| crystal | symmetry | system | method | remark | result | measured |
|---|---|---|---|---|---|---|
| geikielite (MgTiO$_{3}$) | No. 148 | Nb-on-Ti substitution, x_Nb = 12.5% | r2SCAN+rVV10 | - | computed widest gap near the Fermi level 3.862 eV; computed gap between filled and empty levels 0.000 eV | undoped MgTiO3 (geikielite, R-3): band gap = 3.7 eV |
| CdCr$_{2}$S$_{4}$ | No. 141 | Fe-on-Cd substitution, site fraction 1/4 | hybrid DFT (HSE06) | doubtful | computed widest gap near the Fermi level 1.962 eV | undoped CdCr2S4 (spinel, Fd-3m): optical gap = 1.6 eV (300 K, approximate) |
| GaAl2N3 | Cm | neutral N vacancy (site 5 of 6), 36-atom cell | DFT (PBE) | doubtful: the moment doesn't fit the electron count, so bands are partly filled on this k-mesh | computed widest gap near the Fermi level 2.357 eV; computed gap between filled and empty levels 0.000 eV | GaAl2N3 (alloy, P63mc): band gap = 4.87 eV (film, optical transmittance and reflectance) |
| TiSnSe$_{4}$ | No. 156 | - | HSEsol | - | computed widest gap near the Fermi level 0.672 eV; computed gap between filled and empty levels 0.672 eV | - |
| Mo$_{2}$SSe$_{3}$ | No. 156 | neutral interstitial H atom, simulation box of 24 atoms | GFN1-xTB (tight binding) | doubtful: it relaxed to a cell whose proportions differ from the given one's by over 8% | computed widest gap near the Fermi level 0.659 eV; computed gap between filled and empty levels 0.000 eV | - |
| AlSc4N5 | R-3m | neutral Al vacancy, 40-atom cell | HSE03 | doubtful: the moment doesn't fit the electron count, so bands are partly filled on this k-mesh | computed widest gap near the Fermi level 0.663 eV; computed gap between filled and empty levels 0.000 eV; net spin moment of the cell 2.254 μB; largest spin moment on one atom 0.322 μB | - |
| 2H-SiC | - | N-on-C substitution, biaxial ε$_{∥}$ = -0.75% on (0001), doping level 1/18 | PBE+D3 | - | computed widest gap near the Fermi level 2.244 eV; computed gap between filled and empty levels 0.000 eV | undoped SiC (2H, P63mc): band gap = 3.3 eV (298 K, indirect, approximate) |
| W$_{4}$Se$_{5}$Te$_{3}$ | No. 6 | - | DFT (PBEsol) | - | computed widest gap near the Fermi level 0.822 eV; computed gap between filled and empty levels 0.822 eV | - |
| Cd4SSeTe2 | #156 | neutral point defect V_Te (site 1 of 2), supercell of 32 atoms | hybrid DFT (HSE06) | - | computed widest gap near the Fermi level 1.288 eV; computed gap between filled and empty levels 1.288 eV | - |
| rock salt CsCl | No. 225 | neutral Cs vacancy defect, simulation box of 32 atoms | DFT (PBEsol) | - | computed widest gap near the Fermi level 4.978 eV; computed gap between filled and empty levels 0.000 eV | undoped CsCl (CsCl type, Pm-3m): band gap = 8.3 eV (mostly low-temperature values) |
| Al$_{2}$AsP | No. 115 | neutral As vacancy defect, simulation box of 32 atoms | DFT (PBEsol) | - | computed widest gap near the Fermi level 0.352 eV; computed gap between filled and empty levels 0.000 eV | - |
| Sc$_{3}$In$_{2}$N$_{5}$ | No. 12 | neutral In vacancy defect, simulation box of 30 atoms | PW91 | doubtful: the moment doesn't fit the electron count, so bands are partly filled on this k-mesh | computed widest gap near the Fermi level 1.250 eV; computed gap between filled and empty levels 0.000 eV | - |
| Al$_{8}$P$_{3}$As$_{5}$ | No. 8 | S-on-As substitution (site 3 of 5), site fraction 1/10 | PBEsol0 | - | computed widest gap near the Fermi level 1.871 eV; computed gap between filled and empty levels 0.000 eV | - |
| Y$_{2}$LuScO$_{6}$ | No. 146 | neutral Sc antisite on the Y site (site 1 of 2), simulation box of 30 atoms | DFT (PBEsol) | - | computed widest gap near the Fermi level 4.173 eV; computed gap between filled and empty levels 4.173 eV | - |
| SnSi$_{4}$C$_{5}$ | No. 160 | neutral Sn antisite on the Si site (site 3 of 4), simulation box of 30 atoms | HSE06@PBE | - | computed widest gap near the Fermi level 1.891 eV; computed gap between filled and empty levels 1.891 eV | - |
| TiSi$_{3}$C$_{4}$ | No. 115 | Hf-on-Ti substitution, site fraction 1/4 | DFT (PBE) | - | computed widest gap near the Fermi level 0.955 eV; computed gap between filled and empty levels 0.955 eV | - |
| In$_{6}$AlPAs$_{6}$ | No. 1 | neutral In vacancy defect (site 5 of 6), simulation box of 28 atoms | DFT (r2SCAN) | - | computed widest gap near the Fermi level 0.544 eV; computed gap between filled and empty levels 0.000 eV | - |
| willemite-II Si$_{3}$N$_{4}$ | No. 220 | O-on-N substitution, x_O = 6.25% | DFT (r2SCAN) | - | computed widest gap near the Fermi level 4.329 eV; computed gap between filled and empty levels 0.000 eV | undoped Si3N4 (amorphous): band gap = 5.0 eV (approximate value) |
| Ge$_{5}$Si$_{3}$ | No. 156 | - | DFT (PBEsol) | - | computed widest gap near the Fermi level 0.353 eV; computed gap between filled and empty levels 0.353 eV | - |
| ZrSi$_{5}$C$_{6}$ | No. 146 | - | DFT (LDA) | - | computed widest gap near the Fermi level 0.997 eV; computed gap between filled and empty levels 0.997 eV | - |
| Na$_{2}$CdSiO$_{4}$ | No. 20 | - | HSE06@PBE | - | computed widest gap near the Fermi level 4.090 eV; computed gap between filled and empty levels 4.090 eV | - |
| cubic SrF$_{2}$ | No. 225 | - | DFT (LDA) | - | computed widest gap near the Fermi level 6.555 eV; computed gap between filled and empty levels 6.555 eV | - |
| Ga5P3AsSb | Cm | - | HSE03 | - | computed widest gap near the Fermi level 0.417 eV; computed gap between filled and empty levels 0.417 eV | - |
| Al$_{6}$P$_{5}$As | No. 25 | neutral interstitial H atom, simulation box of 24 atoms | hybrid DFT (HSE06) | - | computed widest gap near the Fermi level 1.444 eV; computed gap between filled and empty levels 0.000 eV | - |